First-principles data

* RhPt₃ (space group Pm3̄m): DFT (LDA) (remark: without LO-TO splitting) ω_max(Γ) 215 cm^-1
* WPtCd (space group P4/nmm), (001) in-plane biaxial strain of -1.5%: MACE-MPA-0 (machine-learned potential) (remark: without LO-TO splitting) ω_max(Γ) 168 cm^-1
* Zr₃In₂Si (space group P4/mmm): PET-OMat-S (machine-learned potential) (remark: without LO-TO splitting) ω_max(Γ) 326 cm^-1
* Hg₂PtCu₃ (space group P3̄m1): DFT-PBEsol (remark: without LO-TO splitting) ω_max(Γ) 178 cm^-1
* Na2ScInCl6 (space group R3), on the lattice of Na2ScInBr6: DFT-r2SCAN (remark: without LO-TO splitting) ω_max(Γ) 265 cm^-1
* zinc-blende SiGe (space group F-43m), +1.5% uniaxial strain along [110]: Tersoff (force field) (remark: without LO-TO splitting) ω_max(Γ) 445 cm^-1 [observed: Si0.5Ge0.5 (diamond-type random alloy, Fd-3m): highest zone-centre phonon 490 cm⁻¹ (film, 300 K, Raman scattering)]
* Hf₃Te₂ (space group I4/mmm): vdW-DF2 (remark: without LO-TO splitting) ω_max(Γ) 154 cm^-1
* MnCo7 (space group Fm-3m): DFT-r2SCAN (remark: without LO-TO splitting) ω_max(Γ) 328 cm^-1